We ran DFT (r2SCAN) on Fe3Al2Si3 (P-1) and found that its calculated widest gap near the Fermi level is 0.410 eV and its calculated gap between filled and empty levels is 0.410 eV. Measurements on it find a band gap of 0.18 eV (polycrystal, Arrhenius plot of resistivity). We ran DFT (r2SCAN) on a (100) surface slab of iron digermanide (around 9 angstroms thick, outermost germanium swapped out for lead) and found that its calculated band gap is 0.00 eV. We ran DFT-PBEsol on the (1 1 0) facet of Fe3Co2Ni3 (No. 99) (5.2 Å thick) and found that its magnetic moment is 1.74 μB/atom. We ran PET-OMAD-S (machine-learned potential) on ordered Sc2LiAl0.5Ga1.5 (No. 38) and found that its transverse speed of sound in a polycrystal is 3.038 km/s and its elastic Debye temperature is 376.7 K. We ran PET-OMat-S (machine-learned potential) on the point defect Vac_{As}⁰ (site 4 of 4) in ordered AlAs0.8Sb0.2 (No. 8) (supercell size: 50 atoms, reference: pure elements) and found that its formation energy is 3.69 eV. We ran r2SCAN+rVV10 on Co3NiS8 (No. 12) and found that its volume is 15.0 Å³/atom. We ran WC on the point defect Au_{Cu} (site 2 of 3) in AgCu5 (No. 65) (1 out of 30) and found that its density of states within about 0.4 eV of the Fermi level is 0.285 states/eV per atom. We ran PET-OMAD-S (machine-learned potential) on the point defect Si_{Ga} (site 2 of 2) in ordered Ga0.375Al0.625P (No. 38) (1 out of 6) and found that its substitution energy is 0.36 eV. We ran HISS+SOC on the (0 1 0) facet of Ta5Cr (No. 65) (13.6 Å thick) (remark: doubtful: it includes the strain energy of another functional's geometry) and found that its surface energy is 2.78 J/m2. We ran DFT (r2SCAN) on a neutral In-on-P antisite in In2Al2N3P (Pm) (32-atom cell, from the pure elements) and found that its formation energy is 1.42 eV. We ran r2SCAN+rVV10 on Mn substituting for Zn in Cu6ZnO8 (Fm-3m) (1 in 4) (remark: doubtful: the cells may be in different spin or electronic states, so their differences needn't come from the stated change) and found that its density of states within about 0.4 eV of the Fermi level is 0.348 states/eV per atom. When the point defect S_{P} in RbK2P (No. 225) (1 out of 8) is calculated with PBEsol+D3(BJ), the calculated widest gap near the Fermi level is 1.115 eV and the calculated gap between filled and empty levels is 0.000 eV.